DFT results

Formula, Space group, Functional, Result, experiment
ullmannite-type IrSbSe, -, PBE, magnetization M 0.0 μB per atom, -
CsAsTeO6, P312, "diffusion Monte Carlo on cohesion (with LDA's fixed nodes, against r²SCAN)", cohesive energy correction ΔE_coh from diffusion quantum Monte Carlo -0.14 eV atom⁻¹, -
(NO2)CoNF4, Cm, r²SCAN+U+rVV10, calculated minimum direct band gap 1.47 eV, -
LuOI, P4/nmm, PBE, ρ 6.78 g/cm³; energy relative to competing phases 12 meV/atom; cohesive energy per atom 5.49 eV atom⁻¹, -
NaNH2, P4_222, HSE06, calculated minimum direct band gap 3.48 eV, -
CsAg2BS3, Pmmn, r2SCAN, magnetization M 0.0 μB per atom, -
Cs2NaGaI6, Fm-3m, HSE06, calculated electronic band gap 1.1 eV, -
Na2Mn5Sb4, R-3m, r2SCAN, average volume per atom 25 Å³ per atom, -
TiV2O7, C2, r2SCAN, ρ 2.34 g/cm³; cohesive energy per atom 6.12 eV atom⁻¹, -
Cs2LiMnH6, P-3m1, r2SCAN, ρ 3.39 g/cm³; energy relative to competing phases -22 meV/atom; cohesive energy per atom 2.32 eV atom⁻¹, -
Rh3Pd2In6, P4/mmm, PBE, magnetization M 0.0 μB per atom, -
K2CoMnO4, C222_1, r2SCAN, magnetization M 0.0 μB per atom, -
ZnRh2O4, Fd-3m, PBE, calculated minimum direct band gap 0.87 eV, "optical gap 2.1 eV (absorption onset, p-type)"
BaAlSiN3, Cc, r2SCAN, magnetization M 0.0 μB per atom, -
Cs2AgTaSe4, C2, r2SCAN, ρ 5.01 g/cm³; energy relative to competing phases 7 meV/atom; cohesive energy per atom 3.93 eV atom⁻¹, -
Pb3WO6, Pc, r2SCAN, magnetization M 0.0 μB per atom, -
K2PdBr4, P4/mmm, optB86b-vdW, calculated electronic band gap 1.0 eV, "optical gap 1.82 eV (single crystal, 8 K, optical absorption)"
Rh2S3, Pbcn, r²SCAN+rVV10, magnetization M 0.0 μB per atom, -
Sr5Bi2Te2S6, P-3m1, r²SCAN+rVV10, ρ 5.00 g/cm³; energy relative to competing phases 9 meV/atom; cohesive energy per atom 4.32 eV atom⁻¹, -
MgTi2Tl, P4/mmm, r2SCAN, average volume per atom 19 Å³ per atom, -
HfNiBe4, P-6m2, r2SCAN, ρ 7.09 g/cm³; energy relative to competing phases 6 meV/atom; cohesive energy per atom 4.71 eV atom⁻¹; DOS(EF) 0.31 per eV per atom, -
RbCoO2, P2_1/c, r²SCAN linear response, Weiss temperature from linear-response exchange parameters -627 K, -
Tm3Co4Ni3B2, C2/m, PBE, average volume per atom 13 Å³ per atom, -
Na3BiO4, P2/c, HSE06, E_form -1.3 eV atom⁻¹, formation enthalpy -291 kcal/mol (298 K)
ThSn2O4, I4/mmm, r2SCAN, average volume per atom 17 Å³ per atom, -
Hf2NiAs2, P6_3/mmc, r2SCAN, E_form -1.0 eV atom⁻¹, -
Ca2Hg2FeO5, R-3m, r²SCAN+U, maximum on-site magnetic moment 3.70 μ_B; spontaneous magnetization 0.00 T, -
Ti4ReOsPd2, P4/mmm, PBE, average volume per atom 15 Å³ per atom, -
NaPt3B, P6/mmm, r2SCAN, ρ 13.91 g/cm³; energy relative to competing phases -73 meV/atom; cohesive energy per atom 5.37 eV atom⁻¹; DOS(EF) 0.27 per eV per atom, -
ZnGeN2, P-4m2, HSE06, calculated minimum direct band gap 2.50 eV, "ZnGeN2 (orthorhombic, Pna21): band gap 3.3 eV (direct)"
RbNbO3, P-1, PBE, ρ 4.14 g/cm³; energy relative to competing phases -109 meV/atom; cohesive energy per atom 5.94 eV atom⁻¹, -
NiPd2Te2, P-4m2, r2SCAN, magnetization M 0.0 μB per atom, -